Computed values

The (11-20) surface of Cd2SeTe (P3m1) (6.8 Å film) was studied in optB88-vdW (remark: doubtful: it includes the strain energy of another functional's geometry), where its surface energy per unit area equals 0.34 J m-2.
MoWTi₂Se₄Te₃S (Pm, no. 6) was studied in PBE+D3(BJ), where its electronic density of states near the Fermi level (within about 0.4 eV) equals 0.580 states/eV per atom.
The (110) face of hafnium zirconium nitride HfZrN₂ (P4/mmm, no. 123) (t_film = 4.6 Å) was studied in PET-OMAD-S (machine-learned potential), where its surface energy per unit area equals 1.46 J m-2.
Within GW (G0W0@PBEsol), the indium aluminum oxide InAlO₃ (R32, no. 155) is found to have a calculated band gap of 4.28 eV.
The (001) face of calcium molybdenum oxide CaMoO₄ (I4₁/a, no. 88) (t_film = 8.3 Å) was studied in DFT-HSE06, where its E_vac − E_VBM equals 8.47 eV.
the aluminum indium tungsten oxide Al₃In₃WO₁₂ (R3, no. 146) was studied in HSE06@PBE, where its calculated band gap equals 4.16 eV.
The (001) face of CsCNO (Pnma, no. 62) (t_film = 11.2 Å) was studied in HSE06@PBE, where its EA equals 0.96 eV.
Within SevenNet-l3i5 (machine-learned potential), ThCr2Si2-type Pd₂BaAs₂ is found to have a ΔHf of -0.77 eV atom⁻¹.
The (11-20) face of Sn₂CGe (R3m, no. 160) (t_film = 7.9 Å) was studied in DFT-PBEsol (remark: doubtful: it includes the strain energy of another functional's geometry), where its surface energy per unit area equals 0.70 J m-2.
In experiments on La2CCl (R-3m), the volume is 23.54 Å³/atom (diffraction). Within DFT-PBEsol, La₂CCl (R-3m, no. 166) is found to have a volume per atom of 22.7 Å³/atom.
Within DFT-PBE, a neutral Si interstitial in CdSiMoO6 (P312) (27-atom cell, from the pure elements) (remark: doubtful: it includes the strain energy of another functional's geometry) is found to have a formation enthalpy of -1.16 eV.
In3GaTeSe3 (P3m1) was studied in SevenNet-l3i5+D3(BJ) (machine-learned potential), where its Voigt–Reuss–Hill shear modulus equals 9.70 GPa, its modulus of elasticity (Hill average) equals 25.61 GPa, its elastic constant C11 equals 50.36 GPa, its elastic constant C12 equals 25.14 GPa, its elastic constant C13 equals 10.73 GPa and its elastic constant C33 equals 31.12 GPa.